Calculated properties

When Hf3NbC2N2 in Cm (-3% uniaxial strain along [001]) is calculated with DFT-PBE, the lattice parameter along the a axis is 10.78 Å, the b-axis lattice constant is 3.241 Å, the unit cell dimension c is 5.411 Å, the density is 12.11 g/cm^3, the average nearest-neighbor distance is 2.227 Å and the shortest bond length from Nb to its first coordination sphere is 2.183 Å.

When W$_2$Mo$_2$Se$_7$Te in P3m1 (biaxially strained by -1.5% in the (0001) plane) is calculated with PBE+D3(BJ), the m$_h$* (harmonic average over directions) is 1.750 m_e, the energy relative to the unstrained structure is 6.666 meV/atom and the mean in-plane stress σ$_∥$ (positive = tensile) is -3.485 GPa.

We ran DFT-r2SCAN on strontium chromium oxide (SrCr$_3$O$_7$) in Pmmn and found that its net magnetization is 0.5 μ_B/atom.

When Heusler ScPd$_2$In is calculated with DFT-r2SCAN, the calculated band gap is 0.0 eV.

When θ-aluminium oxide in C2/m (applied [010]–[100] shear of +1.5%) is calculated with DFT-PBEsol, the electron effective mass is 0.38 m_e.

We ran DFT (LDA) on GeSn$_2$C$_2$ in Imm2 (at 0.5 GPa) and found that its calculated band gap is 0.0 eV.

We ran r2SCAN+rVV10 on Ru$_4$SiGe in P$\bar{6}$m2 (remark: doubtful: it includes the strain energy of another functional's geometry) and found that its formation energy is 0.0 eV atom⁻¹.

We ran DFT-PBEsol on GeSiS$_2$Se$_2$ in C2 and found that its incompressibility is 23 GPa.

We ran SevenNet-l3i5 (machine-learned potential) on Ca3TiCBi2 in P-6m2 and found that its atomic volume is 26 Å³ per atom.

When MnCoGeO$_4$ in C2/m is calculated with PBE+U, the atomic volume is 11 Å³ per atom.

We ran DFT-PBE on zinc-blende iron mononitride in F$\bar{4}$3m (at 6 GPa) (remark: doubtful) and found that its lattice parameter along the a axis is 4.220 Å, its density is 6.173 g/cm^3, its average nearest-neighbor distance is 1.827 Å, its shortest bond length from Fe to its first coordination sphere is 1.827 Å, its longest Fe bond length in the first coordination shell is 1.827 Å and its (V − V$_0$)/V$_0$ is -2.086 %. When FeN (F-43m) at ambient pressure is measured, a = 4.307 Å (diffraction).

We ran DFT (LDA) on Cu2ZnSiSe4 in P-3m1 (remark: doubtful: it includes the strain energy of another functional's geometry) and found that its formation energy is 0.0 eV atom⁻¹.

When Ti$_2$CS$_2$ in I4/mmm (biaxially strained by -0.5% in the (001) plane) is calculated with optB88-vdW, the atomic volume is 18 Å³ per atom.

We ran DFT-r2SCAN on titanium niobium vanadium nitride (Ti$_3$Nb$_2$VN$_6$) in Amm2 (biaxially strained by -1.5% in the (001) plane) and found that its lattice parameter along the a axis is 5.200 Å, its b-axis lattice constant is 2.879 Å, its unit cell dimension c is 15.30 Å, its density is 6.730 g/cm^3, its average nearest-neighbor distance is 2.107 Å and its shortest bond length from V to its first coordination sphere is 2.081 Å.

We ran r2SCAN+D3(BJ) on Bi$_2$STe$_2$ in Cm and found that its calculated E$_g$ (direct) is 0.594 eV. Measurements on Bi2STe2 (R-3m) find a band gap of 0.22 eV (polycrystal, from the Seebeck coefficient against temperature).

We ran DFT-PBE on titanium tantalum vanadium carbide (Ti$_4$Ta$_3$VC$_8$) in C2/m (-2.4% strain applied along the [001] axis) and found that its energy relative to the unstrained structure is 9.603 meV/atom and its uniaxial stress (tension positive) is -11.91 GPa.

We ran DFT-PBEsol on germanium(IV) nitride (Ge$_3$N$_4$) in I$\bar{4}$3d and found that its calculated band gap is 1.9 eV.

When yttrium hexaboride (YB$_6$) in Pm$\bar{3}$m is calculated with DFT-PBE, the atomic volume is 10 Å³ per atom.

We ran DFT-PBE on Ti4Cr4CN7 in Amm2 (remark: doubtful: it includes the strain energy of another functional's geometry) and found that its formation energy is -1.2 eV atom⁻¹.

When molybdenum monocarbide (MoC) in P4/nmm (at 10 GPa) is calculated with DFT-PBEsol, the density of electronic states g(E) within roughly 0.2 eV on either side of the Fermi level is 0.485 states/eV per atom, the Fermi-surface average of v$_F$ is 6.318 10⁵ m/s and the enthalpy relative to the NiAs-type phase is 124.5 meV/atom.

We ran DFT-r2SCAN on hafnium titanium vanadium nitride (HfTiVN$_3$) in P$\bar{3}$m1 (P$\bar{3}$m1-type order, 0% pairs of dissimilar atoms) and found that its density of electronic states g(E) within roughly 0.4 eV on either side of the Fermi level is 0.488 states/eV per atom and its energy relative to the P3m1 ordering is 6.865 meV/atom.

We ran r2SCAN+D3(BJ) on PtSeS in P3m1 (biaxially strained by +3% in the (0001) plane) and found that its lattice parameter along the a axis is 3.744 Å, its unit cell dimension c is 14.64 Å, its density is 8.580 g/cm^3, its average nearest-neighbor distance is 2.473 Å, its shortest bond length from S to its first coordination sphere is 2.436 Å and its longest S bond length in the first coordination shell is 2.447 Å.

We ran DFT-PBEsol on niobium vanadium oxide (NbVO$_5$) in Pnma (biaxially strained by +3.6% in the (001) plane) and found that its lattice parameter along the a axis is 12.33 Å, its b-axis lattice constant is 5.752 Å, its unit cell dimension c is 6.675 Å, its density is 3.142 g/cm^3, its average nearest-neighbor distance is 1.774 Å and its shortest bond length from V to its first coordination sphere is 1.698 Å.

When indium silver oxide (InAgO) in Cmme is calculated with MS2, the density of electronic states g(E) within roughly 0.4 eV on either side of the Fermi level is 0.133 states/eV per atom.